First-principles data

crystal  symmetry  system  functional  result  observed
Co₃Ni  No. 10  +1% axial strain in the [001] direction  DFT (PBEsol)  net magnetization 1.37 μB per atom  -
MgSiO3  C2/m  -  DFT-LDA  E_f -3.18 eV per atom  MgSiO3 (enstatite, Pbca): formation enthalpy -1545.1 kJ/mol (298 K)
ruthenarsenite (RuAs)  -  -  DFT (PBEsol)  V/N 14.9 Å^3/atom  -
ordered Sc₀.₅Ga₀.₅N  No. 5  -  DFT (PBE)  average distance from the Ga site to its 6 nearest neighbors 2.183 Å  -
ordered CoGe₀.₂₅Si₀.₇₅  No. 146  +2% [11-20] uniaxial strain, lateral dimensions fixed  DFT (PBE)  computed Eg 0.00 eV  -
CdHfAs₂O₈  No. 119  -0.8% biaxial strain parallel to (001)  CHGNet 0.3.0 (machine-learned potential)  elastic strain energy 0.737 meV per atom; mean biaxial stress (tension positive) -1.283 GPa  -
yavapaiite-type BaGeP₂O₈  No. 12  -1% axial strain in the [100] direction  DFT (PBEsol)  elastic strain energy 0.525 meV per atom; longitudinal stress in uniaxial tension (+) or compression (−) -0.934 GPa  -
TiMoSe₂Te₂  No. 187  cell parameters taken from WMoSe₂Te₂  optB88-vdW  mean density of states in a window of roughly ±0.2 eV centred on EF 0.401 states/eV per atom  -
Sr2ZrHfO6  I4/m  -  vdW-DF-C09  computed lowest direct bandgap 3.887 eV  -
PtO₂  No. 186  -3% axial strain in the [1-100] direction  DFT (PBE)  computed lowest direct bandgap 1.877 eV  -
HfSiC₂  No. 156  -  AM05  directionally averaged hole effective mass (harmonic mean) 0.968 m₀  -
TiO₂  No. 137  -  PET-OMat-S (machine-learned potential)  V/N 10.2 Å^3/atom  TiO2 (P42/mnm): volume 10.39 Å³/atom (300 K, diffraction)